DFT results

Compound, Space group, System, measured, Method, Remark, Result
alpha-Si3N4, -, "neutral missing N atom (site 4 of 4), 28-atom cell, N-rich growth conditions", -, DFT (LDA), doubtful, defect formation energy 6.5 eV
Hf3SnZr4S16 (hafnium tin zirconium sulfide), "C2/m, no. 12", -, -, PBE+D3(BJ), -, density 4.848 g/cm³; mean distance to the nearest neighbour 2.544 Å; lattice constant a 11.51 Å; lattice constant b 14.52 Å; lattice constant c 8.513 Å; β of the conventional cell 132.4 °
NaAlSSe, R3m, "(11-20) surface, 16.2 Å film", -, DFT (LDA), -, electron affinity 3.3 eV
Hf3ZrS5Se3, Cm, -, -, PBE+D3(BJ), -, computed band gap 0.4 eV
TiV3O8, Cm, "neutral V vacancy (11-fold site), 36-atom cell, from the pure elements", -, DFT-PBE, -, defect formation energy 4.7 eV
α-GeSe, Pnma, "sheet, 3 layers", "GeSe (orthorhombic (GeS-type, Pnma)): ionisation energy = 5.47 eV (photoemission)", rev-vdW-DF2, -, ionization energy 4.7 eV
FeTeSe, "Pmn21, no. 31", "Mn substitutional on Fe, doped with 25% manganese", -, LAK, "doubtful: the moment doesn't fit the electron count, so bands are partly filled on this k-mesh", computed gap between filled and empty levels 0.000 eV
Ag4In3Sn intermetallic, "Pmm2, no. 25", -, -, DFT (LDA), -, computed band gap 0.0 eV
InSb (indium antimonide), -, "Ga substitutional on In, substituted fraction x = 1/16", -, MACE-MPA-0 (machine-learned potential), -, substitution energy -0.1 eV
Y2Mn2AlSb (yttrium manganese aluminum antimonide), "Amm2, no. 38", "(010) facet, 3.9 Å thick layer", -, DFT-PBEsol, -, surface energy 1.4 J/m2
HfZrTi2O8, C222, -, -, DFT-HSE06, -, computed band gap 3.7 eV
NbWS2Se2, "Pm, no. 6", -, -, r2SCAN+D3(BJ), -, volume 20 Å³/atom
CuPt-ordered Ga2PAs, R3m, "(11-20) surface, 5.9 Å film", -, PBEsol+D3(BJ), doubtful: it includes the strain energy of another functional's geometry, surface energy 1.1 J/m2
TaCo2Cu intermetallic, "P3m1, no. 156", "(11-20) facet, 5.3 Å thick layer", -, DFT-PBEsol, -, net moment 0.6 μB/atom
gamma-GaSe, -, "2D form, 3 ML", -, rev-vdW-DF2, -, mean electron mass 0.13 m_e
Ti2RuCu intermetallic, "P4/mmm, no. 123", "(110) facet, 6.5 Å thick layer", -, DFT-PBEsol, -, surface energy 2.1 J/m2
PtCuAl3 intermetallic, "P3m1, no. 156", "Ni substitutional on Cu, substituted fraction x = 1/6", -, DFT-PBEsol, -, substitution energy -1.1 eV
MgZnO2 (magnesium zinc oxide), "P-6m2, no. 187", "(11-20) facet, 3.5 Å thick layer", -, HSE06@PBE, -, electron affinity 3.2 eV
L12 PdAu3, Pm-3m, "neutral Au interstitial, 32-atom cell, Pd-rich", -, SevenNet-l3i5 (machine-learned potential), -, defect formation energy 3.6 eV
ZrWS4, P-6m2, "In substituting for Zr, 1 in 4", -, r2SCAN+rVV10, doubtful: it includes the strain energy of another functional's geometry, substitution energy 4.1 eV
stishovite (SiO2), "P42/mnm, no. 136", "(100) facet, 10.5 Å thick layer", "SiO2 (amorphous): mean surface energy = 0.259 J/m² (296 K, surface enthalpy, dried precipitated silica gel, heat of solution calorimetry)", non-SCC DFTB (tight binding), -, surface energy 0.9 J/m2
Th2Al, I4/mcm, "(101) surface, 11.2 Å film", -, PET-MAD-S 1.6 (machine-learned potential), -, surface energy 1.3 J/m2
CSi3, "P3m1, no. 156", -, -, PET-OMat-S (machine-learned potential), -, energy of formation 0.3 eV/atom
Ag2Cd intermetallic, "Immm, no. 71", "(001) facet, 4.5 Å thick layer", -, optB88-vdW, -, density of states within about 0.2 eV of the Fermi level 0.319 states/eV per atom